Simulation summary

GGA-PBEsol predicts that Cu4Ge in P4/nbm, tetragonal (remark: doubtful) has a density of states within about 0.2 eV of the Fermi level of 0.250 states/eV per atom.
r²SCAN gives Co4Ti3 in I4/mmm, tetragonal a volume of 13.2 Å³ per atom.
MACE-MPA-0 (machine-learned potential) predicts that Mg2Ho in Fd-3m, cubic has a volume of 25.9 Å³ per atom.
GGA-PBEsol predicts that Co12Mo2WTa in P-6m2, hexagonal (-2% isotropic strain within the (0001) plane) has a net moment of 0.14 μB per atom.
MS0 gives CaZn7O8 in P3m1 a mean electron mass of 0.21 electron masses.
HSE predicts that Ca3SiO in Pnma (+1% biaxial strain in the (010) plane) has a theoretical band gap of 0.60 eV. When unstrained Ca3SiO (Pnma) is measured, the band gap is 0.87 eV (powder, diffuse reflectance).
rev-vdW-DF2 predicts that Ti2F3Br3 in Amm2, orthorhombic has a theoretical smallest direct gap of 0.353 eV.
optB88-vdW gives AlFe6Ge in P-6m2, hexagonal (collinear AFM, moments changing sign from one (0001) plane to the next) (remark: doubtful: it includes the strain energy of another functional's geometry) an energy relative to the ferromagnetic start of 141.5 meV per Fe atom.